cubic tungsten triselenide (WSe3) in #204 | MACE-MPA-0 (machine-learned potential) (remark: without LO-TO splitting) | ω_max(Γ): 230 cm⁻¹
PtHg2Zn3 in P4/mmm | PBEsol (remark: without LO-TO splitting) | ω_max(Γ): 173 cm⁻¹
monoclinic SrRu2S4O2 in #5, +2% biaxial (001) strain at constant perpendicular cell length | PBEsol (remark: without LO-TO splitting) | ω_max(Γ): 531 cm⁻¹
rhombohedral ordered Cd0.25Hg0.5Zn0.25S in #160 | PET-OMat-S (machine-learned potential) (remark: without LO-TO splitting) | ω_max(Γ): 301 cm⁻¹
sinoite (disilicon dinitride oxide) | r2SCAN (remark: without LO-TO splitting) | ω_max(Γ): 1081 cm⁻¹
InGaAl2N4 in I-4, -1.5% biaxial strain in the (001) plane | PBEsol (remark: without LO-TO splitting) | ω_max(Γ): 718 cm⁻¹
Cd3WN4 in I-42m | PET-MAD-S 1.6 (machine-learned potential) (remark: without LO-TO splitting) | ω_max(Γ): 864 cm⁻¹
orthorhombic ReRh2 in #71 | PET-OMat-S (machine-learned potential) (remark: without LO-TO splitting) | ω_max(Γ): 232 cm⁻¹
cubic MnPd3 in #221, lattice parameters set to MnNi3 values | HSE06 (remark: without LO-TO splitting) | ω_max(Γ): 370 cm⁻¹
rhombohedral KNa2Ag3SbP in #160 | PET-OMAD-S (machine-learned potential) (remark: without LO-TO splitting) | ω_max(Γ): 313 cm⁻¹
CoIn in Pm-3m, on the lattice of RhIn | PBEsol (remark: without LO-TO splitting) | ω_max(Γ): 159 cm⁻¹
cubic barium fluorogermanate (BaGeF6) in #225 | PBEsol (remark: without LO-TO splitting) | ω_max(Γ): 621 cm⁻¹
orthorhombic barium dioxide (BaO2) in #71 | PBEsol (remark: without LO-TO splitting) | ω_max(Γ): 884 cm⁻¹; vs lab value: BaO2 (I4/mmm): highest zone-centre phonon = 843 cm⁻¹ (powder, Raman)
gallium(III) arsenide (GaAs), +3.6% strain applied along the [111] axis | LDA (remark: without LO-TO splitting) | ω_max(Γ): 269 cm⁻¹; vs lab value: unstrained GaAs (F-43m): highest zone-centre phonon = 267.5 cm⁻¹ (zone-centre TO phonon)
Mo3SnS7Te in P3m1, +1% uniaxial strain along [1-100], other dimensions held | r²SCAN+D3(BJ) (remark: without LO-TO splitting) | ω_max(Γ): 445 cm⁻¹
trigonal Ti2S in #164 | r2SCAN (remark: without LO-TO splitting) | ω_max(Γ): 389 cm⁻¹
orthorhombic ScW5 in #65 | PET-MAD-S 1.6 (machine-learned potential) (remark: without LO-TO splitting) | ω_max(Γ): 290 cm⁻¹
monoclinic MgHgZnSe3 in #8 | PBEsol (remark: without LO-TO splitting) | ω_max(Γ): 283 cm⁻¹
GeTe in R-3m | r²SCAN+rVV10 (remark: without LO-TO splitting) | ω_max(Γ): 210 cm⁻¹; vs lab value: GeTe (rhombohedral ferroelectric, R3m): highest zone-centre phonon = 127 cm⁻¹ (Raman scattering)
wurtzite indium(III) phosphide, -0.8% strain applied along the [11-20] axis | MACE-MPA-0 (machine-learned potential) (remark: without LO-TO splitting) | ω_max(Γ): 319 cm⁻¹; vs lab value: unstrained InP (zinc blende (B3), F-43m): highest zone-centre phonon = 306.9 cm⁻¹ (confocal micro-Raman)
TiSnPtS6 in R3, at 2 GPa | rVV10 (remark: without LO-TO splitting) | ω_max(Γ): 319 cm⁻¹
rhombohedral ordered Cs0.5Na0.5H in #160 | PBEsol (remark: without LO-TO splitting) | ω_max(Γ): 792 cm⁻¹
orthorhombic TiAu5 in #65, under 20 GPa | HSE06 (remark: without LO-TO splitting) | ω_max(Γ): 254 cm⁻¹
cubic silicon hexaboride | PBEsol (remark: without LO-TO splitting) | ω_max(Γ): 1317 cm⁻¹
tetragonal BaRhGa in #129, lattice parameters set to SrRhGa values | r2SCAN (remark: without LO-TO splitting) | ω_max(Γ): 235 cm⁻¹
chalcopyrite CdGeAs2 in I-42d, +3.6% shear strain between [001] and [110] | r2SCAN (remark: without LO-TO splitting) | ω_max(Γ): 267 cm⁻¹; vs lab value: CdGeAs2 (I-42d): highest zone-centre phonon = 274 cm⁻¹ (at room temperature, by Raman scattering, on a slice of an ingot)
orthorhombic Cs2H2FCl3 in #42, +1.2% strain applied along the [100] axis | r2SCAN (remark: without LO-TO splitting) | ω_max(Γ): 2833 cm⁻¹
BiTeF in P3m1 | vdW-DF-cx (remark: without LO-TO splitting) | ω_max(Γ): 183 cm⁻¹
triclinic AgBi3S6 in #2, ε = +1.6% along [010], all other strain components zero | r2SCAN (remark: without LO-TO splitting) | ω_max(Γ): 311 cm⁻¹
chalcopyrite magnesium germanium diarsenide, under 4.5 GPa | PET-OMat-S+D3(BJ) (machine-learned potential) (remark: without LO-TO splitting) | ω_max(Γ): 329 cm⁻¹
BaPdAlIn in R3m, on the lattice of BaPdZnIn | PET-MAD-S 1.6 (machine-learned potential) (remark: without LO-TO splitting) | ω_max(Γ): 263 cm⁻¹
orthorhombic PbZn3SeTe3 in #25 | PBEsol (remark: without LO-TO splitting) | ω_max(Γ): 184 cm⁻¹